Calculated properties

cadmium mercury zinc selenide (CdHgZn$_{2}$Se$_{4}$) [#82]; r2SCAN; lowest q = 0 optical phonon frequency ν$_{opt}$ (minus sign if imaginary) 38.02 cm⁻¹
intermetallic Y$_{3}$Ru$_{2}$In [#123], (110) in-plane biaxial strain of -2%; SevenNet-l3i5 (machine-learned potential); lowest q = 0 optical phonon frequency ν$_{opt}$ (minus sign if imaginary) 44.77 cm⁻¹
intermetallic V$_{3}$Mo$_{2}$ [#166], under an applied pressure of 6 GPa; PBEsol; cell volume per atom 13.5 A^3/atom
TiAlC2 [P4/mmm]; PBEsol; lowest q = 0 optical phonon frequency ν$_{opt}$ (minus sign if imaginary) 215.5 cm⁻¹; phonon-induced electrical resistivity parallel to the basal plane at 300 K 18.23 micro-ohm cm; phonon contribution to the c-axis resistivity at 300 K 15.90 micro-ohm cm; electron-phonon coupling constant λ 0.595; electron mean free path at 300 K 5.123 nm
Sr2Sb2O2S3 [C2/m], +1.2% biaxial strain in the (001) plane; BEEF-vdW; calculated lowest direct band-gap energy E$_{dir}$ 1.252 eV [experimental value: unstrained Sr2Sb2O2S3 (P21/c): band gap 2.44 eV (powder, diffuse reflectance)]
intermetallic SrAuZn$_{2}$Ga [#44]; r2SCAN; ΔE$_{f}$ -0.46 eV/atom
intermetallic Sn$_{7}$Pb [#215]; PBEsol+D3(BJ); density of electronic states g(E) within roughly 0.4 eV on either side of the Fermi level 0.125 states/eV per atom
ferroelectric LiNbO3 [R3c], +1% biaxial strain in the (11-20) plane, other dimensions held; r2SCAN; calculated bandgap 3.98 eV [experimental value: unstrained LiNbO3 (R3c): optical gap 3.68 eV (direct, stoichiometric composition)]
gallium aluminum arsenide (GaAl$_{3}$As$_{4}$) [#121]; PBEsol; cell volume per atom 22.9 A^3/atom
ScKFr2I6 [#225], using the Fr2KYI6 cell parameters; SCAN+rVV10; calculated bandgap 2.72 eV
intermetallic SrMg$_{5}$ [#191]; HISS; calculated bandgap 0.00 eV
Rb$_{4}$H$_{2}$O$_{2}$BrCl [#6]; r2SCAN; mean first-shell distance ⟨R⟩ for the Rb site 3.037 Å